Calculations on LaZnSn₂ [P4/nmm] with GGA-PBEsol (remark: without LO-TO splitting) yield a highest optical phonon frequency at Γ of 173 1/cm.

Calculations on RbKCa₂P₂ [P4mm] with PET-OMat-S (machine-learned potential) (remark: without LO-TO splitting) yield a highest optical phonon frequency at Γ of 240 1/cm.

With GGA-PBEsol, we obtain for Mo2CuB2 [Immm] (remark: without LO-TO splitting) a highest optical phonon frequency at Γ of 720 1/cm.

Calculations on La₄N₂S₃ [C2/c] (+3% [010] uniaxial strain, lateral dimensions fixed) with r²SCAN (remark: without LO-TO splitting) yield a highest optical phonon frequency at Γ of 524 1/cm.

With GGA-PBEsol, we obtain for In₄GaP₄As [I4̄m2] (remark: without LO-TO splitting) a highest optical phonon frequency at Γ of 334 1/cm.

With GGA-PBEsol, we obtain for rock-salt MgSe [Fm-3m] (-4.5% uniaxial strain along [111]) (remark: without LO-TO splitting) a highest optical phonon frequency at Γ of 203 1/cm.

With GGA-PBEsol, we obtain for FeRu3 [C2/m] (remark: not the ground state; without LO-TO splitting) a highest optical phonon frequency at Γ of 231 1/cm.

Calculations on Ti₄NiAg [P4/mmm] (constrained to the Ti₄NiCu lattice) with PET-OMat-S (machine-learned potential) (remark: without LO-TO splitting) yield a highest optical phonon frequency at Γ of 335 1/cm.

Calculations on Ba₃InN₃ [P6₃/m] with GGA-PBEsol (remark: without LO-TO splitting) yield a highest optical phonon frequency at Γ of 512 1/cm.

Calculations on Sr₆AsN [C2/m] with HSE06 (remark: without LO-TO splitting) yield a highest optical phonon frequency at Γ of 263 1/cm.

With r2SCAN+rVV10, we obtain for 2H-MoTe₂ [P6₃/mmc] (remark: without LO-TO splitting) a highest optical phonon frequency at Γ of 293 1/cm. As measured, MoTe2 (P63/mmc) has a highest zone-centre phonon of 290 cm⁻¹ (micro-Raman).

With r2SCAN+D4, we obtain for LiH [R3m] (-4.5% biaxial strain in (0001), no Poisson relaxation) (remark: without LO-TO splitting) a highest optical phonon frequency at Γ of 1232 1/cm. Experiment gives unstrained LiH (Fm-3m) a highest zone-centre phonon of 592.4 cm⁻¹.

Calculations on Pt₅S₃Se₅Te₂ [P3m1] with r2SCAN+D3(BJ) (remark: without LO-TO splitting) yield a highest optical phonon frequency at Γ of 312 1/cm.

With HSE06, we obtain for elpasolite Cs₂KCuF₆ (-0.8% (111) biaxial strain) (remark: without LO-TO splitting) a highest optical phonon frequency at Γ of 496 1/cm.

With PET-OMat-S (machine-learned potential), we obtain for MgScZnGa [Pmmm] (remark: without LO-TO splitting) a highest optical phonon frequency at Γ of 268 1/cm.

Calculations on antifluorite Mg2Ge [Fm-3m] with HISS (remark: without LO-TO splitting) yield a highest optical phonon frequency at Γ of 263 1/cm.

With r²SCAN, we obtain for TaWNiCu [Pmmm] (remark: without LO-TO splitting) a highest optical phonon frequency at Γ of 235 1/cm.

With r2SCAN+D3(BJ), we obtain for HfZrTiS₆ [P3m1] (uniaxial [112̄0] strain of -0.75%) (remark: without LO-TO splitting) a highest optical phonon frequency at Γ of 372 1/cm.

With r²SCAN, we obtain for ordered Mo₀.₅W₀.₅Si₂ [Cmmm] (remark: without LO-TO splitting) a highest optical phonon frequency at Γ of 446 1/cm.

Calculations on Ti₂Os [P3̄m1] with GGA-PBEsol (remark: without LO-TO splitting) yield a highest optical phonon frequency at Γ of 306 1/cm.

Calculations on CuGaI4 [I-4] (at 2 GPa) with CHGNet 0.3.0+D3(BJ) (machine-learned potential) (remark: without LO-TO splitting) yield a highest optical phonon frequency at Γ of 176 1/cm.

Calculations on ZrSi5C6 [R3] with GFN1-xTB (tight binding) (remark: without LO-TO splitting) yield a highest optical phonon frequency at Γ of 775 1/cm.

With HSE06, we obtain for MgAl₂Ge₂ [P3̄m1] (remark: without LO-TO splitting) a highest optical phonon frequency at Γ of 327 1/cm.

With r2SCAN+D3(BJ), we obtain for TaPt₂S₃Se₃ [P3m1] (uniaxial [11̄00] strain of -0.8%) (remark: without LO-TO splitting) a highest optical phonon frequency at Γ of 341 1/cm.